Computed values

At the PBEsol level, hexagonal Mn3Sn (P63/mmc) (at 2 GPa) shows a C13 of 102.5 GPa, a C33 of 357.3 GPa, a C44 of 67.05 GPa, a maximum atom-resolved spin moment of 1.642 μ_B, a Poisson's ratio (Hill) of 0.308 and an aggregate compressional wave velocity VP of 5.647 km s⁻¹. As measured, Mn3Sn (P63/mmc) at ambient pressure has an ordered moment of 2.54 μB (single crystal, for Mn, single-crystal neutron diffraction at 300 K). As measured, Mn3Sn (hexagonal kagome, antiferromagnetic, P63/mmc) at ambient pressure has a C13 of 18.1 GPa (single crystal, 300 K, resonant ultrasound spectroscopy), a C33 of 165.3 GPa (single crystal, 300 K, resonant ultrasound spectroscopy) and a C44 of 52 GPa (single crystal, 300 K, resonant ultrasound spectroscopy). At the PBEsol level, Ce2CoNiN (P4/mmm) shows a C13 of 81.73 GPa, a C33 of 299.4 GPa, a C44 of 9.86 GPa, a maximum atom-resolved spin moment of 0.591 μ_B and a Poisson's ratio (Hill) of 0.393. According to PBEsol, LaTlSe2 (R-3m) has a C13 of 29.77 GPa, a C33 of 58.52 GPa, a C44 of 26.40 GPa, a Poisson's ratio (Hill) of 0.279, an aggregate compressional wave velocity VP of 3.183 km s⁻¹ and a S-wave velocity of the polycrystalline material of 1.762 km s⁻¹. According to PBEsol, Zr3Pt4P4 (I-42m) has a C13 of 113.3 GPa, a C33 of 166.5 GPa, a C44 of 51.63 GPa, a Poisson's ratio (Hill) of 0.365, an aggregate compressional wave velocity VP of 4.450 km s⁻¹ and a S-wave velocity of the polycrystalline material of 2.054 km s⁻¹. According to HISS, TaPd2Ni (I4/mmm) has a C13 of 183.3 GPa, a C33 of 370.1 GPa, a C44 of 123.4 GPa, a Poisson's ratio (Hill) of 0.314, an aggregate compressional wave velocity VP of 5.343 km s⁻¹ and a S-wave velocity of the polycrystalline material of 2.782 km s⁻¹. At the LDA level, LaMnAl6 (P4/mmm) shows a C13 of 64.12 GPa, a C33 of 130.4 GPa, a C44 of 47.35 GPa, a maximum atom-resolved spin moment of 1.927 μ_B, a magnetocrystalline anisotropy energy (positive for an easy axis) of -0.001 meV per atom and a magnetocrystalline anisotropy energy density (positive for an easy axis) of -0.011 MJ/m³. According to r²SCAN, Fe9Co2Ni (P4/mmm) has a C13 of 139.1 GPa, a C33 of 283.4 GPa, a C44 of 130.5 GPa, a maximum atom-resolved spin moment of 2.955 μ_B, an orbital moment m_orb of the most strongly magnetic element of 0.050 μ_B and a Poisson's ratio (Hill) of 0.272. At the HSE06 level, Ir2PtPd (P4/mmm) shows a C13 of 242.7 GPa, a C33 of 430.4 GPa, a C44 of 194.6 GPa, a Poisson's ratio (Hill) of 0.294, an aggregate compressional wave velocity VP of 5.027 km s⁻¹ and a S-wave velocity of the polycrystalline material of 2.717 km s⁻¹. According to r²SCAN, TaPtNi2 (P4/mmm) has a C13 of 215.0 GPa, a C33 of 301.2 GPa, a C44 of 129.2 GPa, a Poisson's ratio (Hill) of 0.390, an aggregate compressional wave velocity VP of 4.662 km s⁻¹ and a S-wave velocity of the polycrystalline material of 1.979 km s⁻¹. At the PBEsol level, UAsSe (P4/nmm) shows a C13 of 51.62 GPa, a C33 of 148.3 GPa, a C44 of 56.27 GPa, a maximum atom-resolved spin moment of 1.977 μ_B, a Poisson's ratio (Hill) of 0.270 and an aggregate compressional wave velocity VP of 4.034 km s⁻¹. In experiments on it, the ordered moment is 1.5 μB (ZrSiS type, for U). At the PBEsol level, MgZnSe2 (P4/mmm) shows a C13 of 45.32 GPa, a C33 of 129.4 GPa, a C44 of 38.72 GPa, a Poisson's ratio (Hill) of 0.267, an aggregate compressional wave velocity VP of 4.874 km s⁻¹ and a S-wave velocity of the polycrystalline material of 2.748 km s⁻¹. At the PBEsol level, Sr2PdCoSi2 (P-4m2) shows a C13 of 18.84 GPa, a C33 of 28.17 GPa, a C44 of 25.20 GPa, a maximum atom-resolved spin moment of 0.415 μ_B, a Poisson's ratio (Hill) of 0.175 and an aggregate compressional wave velocity VP of 3.419 km s⁻¹. According to PBEsol, GaAl3P3As (R3m) has a C13 of 43.61 GPa, a C33 of 160.7 GPa, a C44 of 40.25 GPa, a Poisson's ratio (Hill) of 0.267, a HV (empirical estimate) of 6.864 GPa and an aggregate compressional wave velocity VP of 6.737 km s⁻¹. At the r²SCAN level, CaRhO6Br (P312) shows a C13 of 58.33 GPa, a C33 of 124.5 GPa, a C44 of 49.67 GPa, a Poisson's ratio (Hill) of 0.279, an aggregate compressional wave velocity VP of 6.341 km s⁻¹ and a S-wave velocity of the polycrystalline material of 3.511 km s⁻¹. At the PBEsol level, TiMn2Fe5 (I4/mmm) (remark: doubtful: it relaxed to a cell whose proportions differ from the given one's by over 8%) shows a C13 of 118.4 GPa, a C33 of 240.1 GPa, a C44 of 117.0 GPa, a maximum atom-resolved spin moment of 1.422 μ_B and a Poisson's ratio (Hill) of 0.297. At the rev-vdW-DF2 level, Sr2TeI2 (R-3m) shows a C13 of 10.03 GPa, a C33 of 21.60 GPa, a C44 of 7.74 GPa and a Poisson's ratio (Hill) of 0.267. At the LDA level, LiCdBN2 (I-4m2) shows a C13 of 81.74 GPa, a C33 of 165.2 GPa, a C44 of 7.50 GPa, a Poisson's ratio (Hill) of 0.411, an aggregate compressional wave velocity VP of 5.603 km s⁻¹ and a S-wave velocity of the polycrystalline material of 2.178 km s⁻¹. According to PBEsol, NpSbSe (P4/nmm) has a C13 of 29.00 GPa, a C33 of 141.4 GPa, a C44 of 46.00 GPa, a maximum atom-resolved spin moment of 3.525 μ_B, a Poisson's ratio (Hill) of 0.245 and an aggregate compressional wave velocity VP of 3.745 km s⁻¹. At the PBEsol level, Y2CoPd3 (R-3m) shows a C13 of 88.61 GPa, a C33 of 231.7 GPa, a C44 of 40.09 GPa, a maximum atom-resolved spin moment of 0.881 μ_B, a Poisson's ratio (Hill) of 0.332 and an aggregate compressional wave velocity VP of 4.738 km s⁻¹. At the rev-vdW-DF2 level, HfSn2S2Se4 (P3m1) shows a C13 of 12.25 GPa, a C33 of 31.08 GPa, a C44 of 8.96 GPa and a Poisson's ratio (Hill) of 0.245. At the SG4 level, BeMg3S2Te2 (R3m) shows a C13 of 33.19 GPa, a C33 of 90.80 GPa, a C44 of 10.72 GPa, a Poisson's ratio (Hill) of 0.354, an aggregate compressional wave velocity VP of 4.646 km s⁻¹ and a S-wave velocity of the polycrystalline material of 2.210 km s⁻¹. According to r²SCAN, MgMoN2 (R-3m) (lattice parameters set to MgTiN2 values) has a C13 of 163.4 GPa, a C33 of 463.7 GPa, a C44 of 153.5 GPa, a Poisson's ratio (Hill) of 0.240, an aggregate compressional wave velocity VP of 8.600 km s⁻¹ and a S-wave velocity of the polycrystalline material of 5.029 km s⁻¹. According to PBEsol, ZrIr2Pt (P4/mmm) has a C13 of 209.7 GPa, a C33 of 437.2 GPa, a C44 of 204.3 GPa, a Poisson's ratio (Hill) of 0.256, an aggregate compressional wave velocity VP of 5.300 km s⁻¹ and a S-wave velocity of the polycrystalline material of 3.037 km s⁻¹. At the LDA level, CaCu2Al (R-3m) shows a C13 of 22.39 GPa, a C33 of 82.52 GPa, a C44 of 19.17 GPa, a Poisson's ratio (Hill) of 0.265, an aggregate compressional wave velocity VP of 5.038 km s⁻¹ and a S-wave velocity of the polycrystalline material of 2.847 km s⁻¹. At the r²SCAN level, VTi2Si2C5 (P3m1) (on the lattice of NbTi2Si2C5) shows a C13 of 85.53 GPa, a C33 of 278.3 GPa, a C44 of 47.38 GPa, a maximum atom-resolved spin moment of 0.576 μ_B, a Poisson's ratio (Hill) of 0.295 and an aggregate compressional wave velocity VP of 8.438 km s⁻¹. According to PBEsol, Nb2Sn (I4/mmm) has a C13 of 112.2 GPa, a C33 of 289.5 GPa, a C44 of 91.97 GPa, a Poisson's ratio (Hill) of 0.280, an aggregate compressional wave velocity VP of 5.575 km s⁻¹ and a S-wave velocity of the polycrystalline material of 3.081 km s⁻¹. According to PBEsol, ordered Al0.8Ga0.2P (I-4) (lattice parameters set to Al4GaAs5 values) has a C13 of 28.96 GPa, a C33 of 94.73 GPa, a C44 of 53.15 GPa, a Poisson's ratio (Hill) of 0.165, an aggregate compressional wave velocity VP of 6.731 km s⁻¹ and a S-wave velocity of the polycrystalline material of 4.263 km s⁻¹. At the PBEsol level, HfCr4Al3 (P4/mmm) shows a C13 of 93.56 GPa, a C33 of 210.6 GPa, a C44 of 115.0 GPa, a maximum atom-resolved spin moment of 2.518 μ_B, a Poisson's ratio (Hill) of 0.234 and an aggregate compressional wave velocity VP of 6.108 km s⁻¹. At the r²SCAN level, Ta5Mn4Fe (P4/mmm) shows a C13 of 141.3 GPa, a C33 of 451.6 GPa, a C44 of 94.05 GPa, a maximum atom-resolved spin moment of 1.401 μ_B, a Poisson's ratio (Hill) of 0.296 and an aggregate compressional wave velocity VP of 5.381 km s⁻¹. According to PBEsol, TaMoCo5Cu (P4/mmm) has a C13 of 207.8 GPa, a C33 of 399.6 GPa, a C44 of 164.3 GPa, a maximum atom-resolved spin moment of 0.218 μ_B, a Poisson's ratio (Hill) of 0.282 and an aggregate compressional wave velocity VP of 6.244 km s⁻¹. According to optB88-vdW, LaCuAl (P-6m2) has a C13 of 48.61 GPa, a C33 of 61.45 GPa, a C44 of 15.76 GPa, a Poisson's ratio (Hill) of 0.352, an aggregate compressional wave velocity VP of 4.011 km s⁻¹ and a S-wave velocity of the polycrystalline material of 1.919 km s⁻¹. At the optPBE-vdW level, Cs2La2SSe3 (P3m1) shows a C13 of 20.44 GPa, a C33 of 57.17 GPa, a C44 of 18.21 GPa, a Poisson's ratio (Hill) of 0.270, an aggregate compressional wave velocity VP of 3.498 km s⁻¹ and a S-wave velocity of the polycrystalline material of 1.963 km s⁻¹.